Computed values

crystal & symmetry & case & theory & remark & theoretical minimum direct band gap [eV] & experiment \\
\hline
InS & P63/mmc & - & DFT (LDA) & - & 0.540 & InS (orthorhombic, Pnnm): smallest direct gap 2.58 eV (single crystal, 10 K, optical absorption) \\
orthorhombic Cs$_{2}$Se$_{3}$ & Cmc2$_{1}$, no. 36 & - & r2SCAN+rVV10 & - & 1.057 & - \\
cubic lithium sulphide (111) & - & 9.9 Å film & DFT-PBEsol & - & 3.539 & - \\
hexagonal titania (10$\bar{1}$1) & P6$_{2}$22, no. 180 & 3.9 Å film & DFT-PBE & - & 2.716 & bulk TiO2 (anatase, I41/amd): smallest direct gap 3.98 eV (experiment quoted from earlier work) \\
orthorhombic boron antimonide & Fmm2, no. 42 & 2D form, 3 layers & rev-vdW-DF2 & doubtful: the cells may differ in a second way, such as a distortion that only some of them made, so their differences needn't come from the stated change & 0.198 & - \\
Pb₃SSeTe (100) surface & I4mm, #107 & 8.7 Å thick & DFT-HSE06 & - & 1.366 & - \\
MgP2SnS6 & C2 & - & r2SCAN+rVV10 & - & 2.453 & - \\
rhombohedral BaPbS$_{2}$ & R$\bar{3}$m, no. 166 & - & GLLB-SC & - & 3.348 & - \\
orthorhombic Al$_{5}$P$_{2}$As$_{2}$Sb & Imm2, no. 44 & - & DFT-HSE06 & - & 1.758 & - \\
alpha-cesium chloride (110) & Pm$\bar{3}$m, no. 221 & 17.2 Å film & DFT-PBEsol & - & 4.542 & bulk CsCl (Pm-3m): band gap 8.3 eV \\
hexagonal AlInO$_{3}$ & P6$_{3}$/mmc, no. 194 & - & HSE06@PBE & - & 4.350 & - \\
rhombohedral SrCa$_{3}$O$_{4}$ (11$\bar{2}$0) & R$\bar{3}$m, no. 166 & 3.4 Å film & DFT-PBEsol & - & 2.272 & - \\